With DFT-r2SCAN, we obtain for MgFe2Ge2 (I4/mmm) an average volume per atom of 15.4 Å^3/atom.

With DFT-r2SCAN, we obtain for D022 NbPd$_{3}$ an average volume per atom of 15.3 Å^3/atom. Measurements on NbPd3 (I4/mmm) find a volume of 15.01 Å³/atom (diffraction).